formula & space group & theory & average volume per atom [Å^3/atom] & experimental value \\
\hline
Fr2YbAgCl6 & Fm-3m & r2SCAN+rVV10 & 29.6 & - \\
In2TiZr9 & P4/mmm, No. 123 & r²SCAN & 22.2 & - \\
RuLaP & P213, No. 198 & r²SCAN & 20.7 & - \\
EuAg2SnSe4 & I222 & r2SCAN+rVV10 & 25.9 & - \\
C15H12N4OS & P-1, No. 2 & r2SCAN+rVV10 & 9.4 & - \\
PuBr4 & C2/c, No. 15 & r2SCAN+rVV10 & 35.0 & - \\
TbMn2O5 & Pbam & r2SCAN+U & 11.0 & - \\
Ru3NiAs8 & P2/m, No. 10 & r²SCAN & 16.7 & - \\
Sn2Pd4ScY & R-3m, No. 166 & r²SCAN & 18.5 & - \\
Pt4PdBa2Sb3 & P-4m2, No. 115 & r²SCAN & 23.4 & - \\
GaSr3K3Sb4 & P63mc, No. 186 & r2SCAN+rVV10 & 36.1 & - \\
ScCd3 & P63/mmc & r²SCAN & 21.1 & volume 21.05 Å³/atom (diffraction) \\
K2PdS4C4N4 & P21/c, No. 14 & r²SCAN & 20.4 & volume 19.96 Å³/atom (200 K, diffraction) \\
PtBaSeO6 & P312, No. 149 & r²SCAN & 14.5 & - \\
InYSe3 & R3m, No. 160 & r2SCAN+rVV10 & 28.6 & - \\
Ni9Al2As & P4/mmm & r²SCAN & 11.0 & - \\
Zr2VAuN & P4/mmm & r²SCAN & 16.0 & - \\
Er2HoCs3S6 & C2/m, No. 12 & r2SCAN+rVV10 & 28.0 & - \\
ThKRb2F8 & I-4m2, No. 119 & r²SCAN & 19.7 & - \\
MoLiKO4 & Cc, No. 9 & r²SCAN & 16.9 & - \\
Ni6CaSi4 & P-6m2, No. 187 & r²SCAN & 12.5 & - \\
Au5BiS4 & P-1, No. 2 & r²SCAN & 23.6 & - \\
MnCaO2 & Fd-3m, No. 227 & r2SCAN+U & 12.3 & - \\
BaPd & Pnma & r²SCAN & 30.6 & - \\
Ti2NiRh2 & Cmc21 & r²SCAN & 14.1 & - \\
YZrRh2 & P4/mmm & r²SCAN & 18.7 & - \\
In5Mg3Ba2 & P-4m2, No. 115 & r²SCAN & 29.7 & - \\
LaIrPdSn2 & P4/nmm & r²SCAN & 22.4 & - \\
TmNaGe2O6 & C2/c, No. 15 & r²SCAN & 13.3 & - \\
Ca3Cu4 & Cmcm & r²SCAN & 20.9 & - \\
Au3Ca2Ge & Pmm2, No. 25 & r²SCAN & 22.1 & - \\
TcNa4O5 & P-1, No. 2 & r²SCAN & 11.7 & - \\